Computed values

formula & symmetry & system & theory & remark & ω$_{max}$(Γ) [cm-1] & lab value \\
\hline
Ta$_{2}$MoO$_{8}$ & No. 65 & - & PET-OMAD-S (machine-learned potential) & without LO-TO splitting & 936 & - \\
ZnTe & No. 181 & ε$_{biax}$ = +1.5% in the (0001) plane & bond-order (force field) & doubtful: it relaxed to a cell whose proportions differ from the given one's by over 8%; without LO-TO splitting & 249 & unstrained ZnTe (F-43m): highest zone-centre phonon 176.8 cm⁻¹ (inelastic neutron scattering at room temperature) \\
AlCu & No. 59 & ε$_{biax}$ = +1.2% in the (010) plane & EAM (force field) & doubtful: it relaxed to a cell whose proportions differ from the given one's by over 8%; without LO-TO splitting & 279 & - \\
InAl2AsP2 & Cm & - & PET-MAD-S 1.6 (machine-learned potential) & without LO-TO splitting & 430 & - \\
Cs$_{2}$InBiF$_{6}$ & No. 225 & - & MACE-MPA-0 (machine-learned potential) & without LO-TO splitting & 426 & - \\
BaSrZr2O6 & I-42m & - & DFT (PBEsol) & without LO-TO splitting & 786 & - \\
MoSSe & No. 186 & - & PBE+D3(BJ) & without LO-TO splitting & 437 & MoSSe (Janus 2H-type monolayer, P3m1): highest zone-centre phonon 441 cm⁻¹ (monolayer, 298 K, Raman) \\
MoS$_{2}$ & - & two-dimensional crystal, ε$_{biax}$ = +2.4% in plane & non-SCC DFTB+LJ (tight binding) & without LO-TO splitting & 705 & - \\
SnSi$_{2}$Ge$_{3}$ & No. 119 & ε$_{biax}$ = +1.5% in the (001) plane & PET-OMat-S (machine-learned potential) & without LO-TO splitting & 361 & - \\
ThAl & No. 63 & [100] axis strained by +3.6%, remaining dimensions unchanged & r2SCAN meta-GGA & without LO-TO splitting & 329 & - \\
pyrite-type GeO$_{2}$ & - & at 6 GPa & rigid-ion Morse (force field) & without LO-TO splitting & 935 & GeO2 (rutile-type, P42/mnm) at ambient pressure: highest zone-centre phonon 873 cm⁻¹ (300 K, micro-Raman spectroscopy) \\
TiMoRu$_{2}$ & No. 123 & - & DFT (PBEsol) & without LO-TO splitting & 283 & - \\